Computed values

When L12 LaSn3 in Pm-3m is calculated with r2SCAN, the Hill shear modulus is 29.45 GPa, the Young's modulus (Voigt–Reuss–Hill average) is 75.70 GPa, the elastic stiffness constant C$_{11}$ is 86.86 GPa, the elastic stiffness constant C$_{12}$ is 44.78 GPa, the elastic stiffness constant C$_{44}$ is 36.88 GPa and the Poisson's ratio (Voigt–Reuss–Hill average) is 0.285. Measurements on it find a Young's modulus of 64 GPa (nanoindentation), a C11 of 70.5 GPa (295 K, inelastic neutron scattering), a C12 of 42 GPa (295 K, inelastic neutron scattering) and a C44 of 33.5 GPa (295 K, inelastic neutron scattering). We ran LDA on a two-dimensional structure of bismuth(III) chloride (uniaxial ΔL/L$_{0}$ = -0.8% along the in-plane direction orthogonal to a shortest lattice vector) and found that its ΔE vs. the undeformed cell is 0.045 meV/atom and its uniaxial stress as force per unit width (positive for tension) is -0.033 N/m. We ran rigid-ion Morse (force field) on Ge$_{2}$SnSiO$_{8}$ in Immm, #71 (-2.4% biaxial strain parallel to (010)) and found that its ΔE vs. the undeformed cell is 20.95 meV/atom and its average in-plane stress (tensile positive) is -14.86 GPa. When Sn$_{2}$Si$_{3}$C$_{4}$Ge in P3m1, #156 is calculated with PBE, the computed bandgap is 0.00 eV. When titanium orthosilicate in F$\bar{4}$3m, #216 is calculated with PBEsol (remark: without LO-TO splitting), the maximum zone-center phonon frequency (no LO-TO splitting) is 1073 cm^-1. We ran rSCAN on TaNbO$_{5}$ in I4mm, #107 and found that its computed bandgap is 1.73 eV. When mu-Nb$_{7}$Co$_{6}$ (ε$_{biax}$ = +2% in the (0001) plane, all other strains zero) is calculated with PBEsol, the mean nearest-neighbour (NN) spacing is 2.542 angstrom, the minimum distance from Nb to its nearest neighbors is 2.509 angstrom and the largest Nb–ligand distance in the first coordination shell is 3.176 angstrom. We ran WC on MnFe in Pm$\bar{3}$m, #221 and found that its cell volume per atom is 10.8 Å³/atom.